Simulation summary

PBEsol run on In4PAs3 in R3m, at 4 GPa finished: mean atomic volume = 25.9 A^3/atom
PET-OMat-S (machine-learned potential) run on hexagonal Mn5Si3 in P63/mcm finished: mean atomic volume = 11.7 A^3/atom [experiment: volume = 12.38 Å³/atom (diffraction)]
MACE-MPA-0 (machine-learned potential) run on tungsten titanium oxide WTiO4 in C2/m, (001) biaxial strain, ε = -0.5% finished: mean atomic volume = 12.6 A^3/atom
PBEsol run on Au4NiIn2Sn intermetallic in Pmm2 finished: mean atomic volume = 19.1 A^3/atom
PBEsol run on Ni in I4/mmm finished: mean atomic volume = 10.4 A^3/atom [experiment: Ni (Fm-3m): volume = 10.94 Å³/atom (diffraction)]
MACE-MPA-0 (machine-learned potential) run on MoAg6 intermetallic in Fm-3m finished: mean atomic volume = 19.6 A^3/atom
RPBE run on cubic perovskite BaRuO3 (remark: doubtful) finished: mean atomic volume = 13.7 A^3/atom [experiment: BaRuO3 (R-3m): volume = 13.78 Å³/atom (diffraction)]
MACE-MPA-0 (machine-learned potential) run on FePd in R-3m, -1% biaxial strain in the (0001) plane finished: mean atomic volume = 13.9 A^3/atom
PBEsol run on TiMoAl6 intermetallic in P4/mmm finished: mean atomic volume = 15.1 A^3/atom
PBEsol run on cobalt platinum silicide Co3Pt2Si10 in I4/mmm, (100) biaxial strain, ε = -1% finished: mean atomic volume = 13.6 A^3/atom
PBE+D3 run on CaMgAsI in Pmm2, (001) biaxial strain, ε = +1% finished: mean atomic volume = 36.0 A^3/atom
MACE-MPA-0 (machine-learned potential) run on hafnium tin oxide Hf3SnO8 in Immm finished: mean atomic volume = 12.7 A^3/atom
PBE run on Li6Hf2O7 in C2/c, -2.4% uniaxial strain along [100] finished: mean atomic volume = 10.3 A^3/atom
PBEsol run on Li2AgVO4 in P-6m2 finished: mean atomic volume = 12.0 A^3/atom
PET-OMat-S (machine-learned potential) run on La5N4Sb in C2/m, (010) biaxial strain, ε = -1.5% finished: mean atomic volume = 22.3 A^3/atom
LDA run on yttrium scandium indium nitride YSc2InN4 in I-4m2, -3% strain applied along the [110] axis finished: mean atomic volume = 11.9 A^3/atom
PET-MAD-S 1.6 (machine-learned potential) run on RuNiAl2 intermetallic in P4/mmm finished: mean atomic volume = 12.6 A^3/atom
PBEsol run on Cu2InAlO4 in P2/m, -0.75% uniaxial strain along [010] finished: mean atomic volume = 11.7 A^3/atom
SevenNet-l3i5 (machine-learned potential) run on barium aluminum hafnium oxide BaAl2HfO6 in P4/mmm finished: mean atomic volume = 10.6 A^3/atom
GFN1-xTB (tight binding) run on Ga3AlO6 in Cm finished: mean atomic volume = 11.1 A^3/atom
PET-OMAD-S (machine-learned potential) run on SiGe in P-3m1 finished: mean atomic volume = 21.2 A^3/atom
PBE run on lead silicide PbSi in F-43m finished: mean atomic volume = 31.0 A^3/atom
PBEsol run on hafnium tin oxide HfSn3O8 in Pmmm, (010) biaxial strain, ε = +3% finished: mean atomic volume = 12.9 A^3/atom
GFN1-xTB (tight binding) run on alpha-Si3N4, (11-20) biaxial strain, ε = -1% finished: mean atomic volume = 11.3 A^3/atom [experiment: unstrained Si3N4 (P31c): volume = 10.49 Å³/atom (diffraction)]
r²SCAN run on B2 RhAl finished: mean atomic volume = 13.2 A^3/atom
PBE+D3(BJ) run on TaSTe in P-6m2 finished: mean atomic volume = 21.5 A^3/atom
EAM (force field) run on WCu5 intermetallic in P6322, under 12 GPa pressure finished: mean atomic volume = 11.5 A^3/atom
PBEsol run on Ga2AlPAs2 in I-4m2 finished: mean atomic volume = 21.9 A^3/atom
PET-OMAD-S (machine-learned potential) run on Ti3Ta3Ru4Cu2 in P-3m1, +2.4% biaxial strain in the (0001) plane finished: mean atomic volume = 15.1 A^3/atom
PBEsol run on indium gallium selenide InGaSe2 in I222 finished: mean atomic volume = 24.3 A^3/atom
GFN1-xTB (tight binding) run on GeC in Cm finished: mean atomic volume = 12.7 A^3/atom
PBEsol run on KF in Fm-3m finished: mean atomic volume = 18.7 A^3/atom [experiment: volume = 19.11 Å³/atom (diffraction)]